Tl$_2$ZnF$_4$ (I4/mmm, no. 139)
functional: EV93
harmonic mean of the directional hole effective masses: 1.652 m₀

CaPbScIn (F-43m, no. 216)
functional: LDA
mean atomic volume: 24 A^3/atom

magnesium germanium nitride (I-42d, no. 122), (110) biaxial strain, ε = -1.2%
functional: r2SCAN
calculated direct gap E$_g$,dir: 3.250 eV
measured: MgGeN2 (Pna21): band gap = 4.28 eV (film, optical transmittance)

PtAg$_5$ (P-62m, no. 189)
functional: TM
density of states within about 0.2 eV of the Fermi energy: 0.317 states/eV per atom

PtN$_2$O$_2$ (R-3m, no. 166), external pressure of 3 GPa
functional: HSE06
calculated direct gap E$_g$,dir: 4.026 eV

Ti$_2$Ta$_5$Mo (I4/mmm, no. 139)
functional: PBEsol
lowest ω$_{opt}$(Γ) (< 0 if imaginary): 79.52 1/cm
e-ph resistivity at 300 K (I ∥ ab): 30.39 μΩ-cm
phonon-limited resistivity along the c axis at 300 K: 26.05 μΩ-cm
electron-phonon coupling constant λ: 1.403
mean free path of electrons at 300 K: 2.009 nm

Cs$_2$KRhCl$_6$ (Fm-3m, no. 225)
functional: HISS+SOC
calculated band gap: 4.3 eV

InGeS$_3$ (P-31m, no. 162)
functional: r2SCAN+rVV10
mean atomic volume: 23 A^3/atom

Al$_2$RuPd (Fm-3m, no. 225)
functional: WC
mean atomic volume: 14 A^3/atom

MoSSe (Cm, no. 8), (100) biaxial strain, ε = +1.5%
functional: r2SCAN+D3(BJ)
calculated direct gap E$_g$,dir: 1.308 eV

tetrachloromethane (I-42m, no. 121)
functional: rVV10
lowest ω$_{opt}$(Γ) (< 0 if imaginary): 51.83 1/cm

wurtzite cadmium sulphide (P6$_3$mc, no. 186), [11-20] axis strained uniaxially by -2%
functional: PBEsol
strain energy per atom: 1.699 meV/atom
stress along the uniaxial loading direction (positive for tension): -1.004 GPa